* BiSbAs2O10 in P-1, -1% biaxial strain in the (100) plane: MACE-MPA-0 (machine-learned potential) atomic volume 14.5 Å³/atom
* β-Si3N4 in P63/m, -2.4% biaxial strain in the (10-10) plane: PBE+D3(BJ) atomic volume 10.1 Å³/atom; vs measured: unstrained Si3N4 (P63/m): volume = 10.40 Å³/atom (295 K, diffraction)
* L10 CoPt: DFT-PBE atomic volume 13.5 Å³/atom; vs measured: volume = 13.34 Å³/atom (diffraction)
* Hf6Fe7Ga16 in I4/mmm: DFT-PBE atomic volume 15.3 Å³/atom
* wurtzite cadmium selenide, -0.8% (11$\bar{2}$0) biaxial strain: PBE+D3(BJ) atomic volume 28.7 Å³/atom; vs measured: unstrained CdSe (P63mc): volume = 28.05 Å³/atom (diffraction)
* NiAs-type CrSb in P63/mmc, at 5 GPa: MACE-MPA-0 (machine-learned potential) atomic volume 19.7 Å³/atom; vs measured: CrSb (P63/mmc) at ambient pressure: volume = 19.88 Å³/atom (diffraction)
* lanthanum bismuth vanadium oxide LaBiV$_{2}$O$_{7}$ in Imma: PBE+U atomic volume 12.8 Å³/atom
* cesium molybdenum mercury fluoride Cs$_{2}$MoHgF$_{6}$ in Fm$\bar{3}$m: MACE-MPA-0 (machine-learned potential) atomic volume 25.8 Å³/atom
* Sn2ZrGeO8 in Pmm2: SevenNet-0 (machine-learned potential) atomic volume 11.5 Å³/atom
* lithium manganese vanadium oxide Li$_{2}$MnV$_{3}$O$_{8}$ in R3m, pressurized to 8 GPa: DFT-PBE atomic volume 9.7 Å³/atom
* strontium bismuth tantalum oxide Sr$_{2}$BiTaO$_{6}$ in R$\bar{3}$: optB88-vdW atomic volume 15.0 Å³/atom
* titanium tantalum niobium carbide TiTaNbC$_{3}$ in P$\bar{3}$m1, ordered, space group P$\bar{3}$m1, 33% unlike pairs: SevenNet-l3i5 (machine-learned potential) atomic volume 11.0 Å³/atom
* SnSi$_{2}$Ge$_{3}$ in P3m1: GFN1-xTB (tight binding) atomic volume 24.6 Å³/atom
* SnSiGe2 in P-4m2, -2% uniaxial strain along [100]: PBE+D3(BJ) atomic volume 24.6 Å³/atom
* Sn$_{2}$Ge$_{2}$SSe$_{3}$ in Pm, pressurized to 2 GPa: rev-vdW-DF2 atomic volume 23.5 Å³/atom
* CuPd5P2As2 in Fmm2: DFT-PBEsol atomic volume 17.4 Å³/atom
* ordered MgS$_{0.5}$Se$_{0.5}$ in P$\bar{4}$m2: AM05 atomic volume 24.5 Å³/atom
* ZrMoN2 in P4/mmm: DFT (LDA) atomic volume 10.6 Å³/atom
* Ti2Si2N4SO in Cm, -1% biaxial strain in the (001) plane: MACE-MPA-0+D3(BJ) (machine-learned potential) atomic volume 12.8 Å³/atom
* GaAlNSb in Pmm2: SevenNet-0 (machine-learned potential) (remark: doubtful: it relaxed to a cell whose proportions differ from the given one's by over 8%) atomic volume 18.9 Å³/atom
* AlB2-type lutetium disilicide, +1.5% (0001) biaxial strain: PBE+D3 atomic volume 18.0 Å³/atom; vs measured: unstrained LuSi2 (P6/mmm): volume = 16.44 Å³/atom (diffraction)
* MnTe in Fm-3m, no spin: DFT-PBE atomic volume 19.1 Å³/atom; vs measured: MnTe (P63/mmc): volume = 25.25 Å³/atom (diffraction)
* tetragonal CaTiO3 in I4/mcm, -1.2% biaxial strain in the (001) plane: SevenNet-l3i5 (machine-learned potential) atomic volume 11.3 Å³/atom; vs measured: unstrained CaTiO3 (I4/mcm): volume = 11.76 Å³/atom (298 K, diffraction)
* ScZnTl in P63/mmc: MACE-MPA-0 (machine-learned potential) atomic volume 20.7 Å³/atom
* lithium iron nickel oxide Li$_{4}$Fe$_{3}$NiO$_{8}$ in R$\bar{3}$m: PBE+U atomic volume 9.2 Å³/atom
* double perovskite Ba$_{2}$CaMoO$_{6}$: DFT-PBE atomic volume 15.1 Å³/atom; vs measured: volume = 14.71 Å³/atom (diffraction)
* ScCo6Ge6 in P6/mmm: DFT-PBEsol atomic volume 12.9 Å³/atom
* magnesium scandium gallium oxide MgScGaO$_{4}$ in R3m, -0.8% (0001) biaxial strain: DFT-PBEsol atomic volume 11.2 Å³/atom
* MgSc2C2 in P-6m2, -1% biaxial strain in the (0001) plane: DFT-PBE atomic volume 15.5 Å³/atom
* magnesium cadmium zinc telluride MgCd$_{2}$Zn$_{2}$Te$_{5}$ in R3m: DFT-PBE atomic volume 33.2 Å³/atom
* rubidium potassium rhenium arsenide RbKRe$_{4}$As$_{4}$ in C2/m, +0.5% (010) biaxial strain: DFT (LDA) atomic volume 21.4 Å³/atom
* molybdenum rhenium telluride MoReTe$_{4}$ in P$\bar{6}$m2: rev-vdW-DF2 atomic volume 25.5 Å³/atom